Compound  Space group  Case  Method  Remark  Computed band-gap energy [eV]  observed
Li₃AsSe₃S  Cm, no. 8  on the lattice of Li3SbSe3S  BEEF-vdW  -  1.30  -
SnTe2  P21/c  -  HSE06+D3(BJ)  -  0.77  -
AuPd₂In  P4/mmm, no. 123  -  HSEsol  -  0.00  -
KHS  I4/m  -  SCAN0  -  5.53  -
arsenopyrite-type FeAsTe  -  -3% uniaxial strain along [010]  HISS  -  1.81  -
chalcopyrite magnesium silicon diphosphide  -  -0.75% uniaxial strain along [001]  HSE06  -  1.96  unstrained MgSiP2 (chalcopyrite, I-42d): band gap = 2.34 eV (UV-vis-NIR transmittance)
BaSrMnTeO₆  F4̄3m, no. 216  -  BEEF-vdW  not the ground state  0.00  -
WMoPt2  Pmmm  on the lattice of WMoRh2  HISS  -  0.00  -
Ca₂VN₃  C2/c, no. 15  on the lattice of Ca2NbN3  LDA  -  0.55  -
ZnNi₂Cu₃  P6/mmm, no. 191  on the lattice of MgNi2Cu3  r2SCAN+rVV10  -  0.00  -
CdZn₅S₄Se₂  P3m1, no. 156  +1.12% shear strain between [11-20] and [1-100]  DD-RSH-CAM+SOC  -  2.17  -
Al₂B₃N₅  I4̄m2, no. 119  +2% biaxial strain in the (100) plane  LDA  -  2.28  -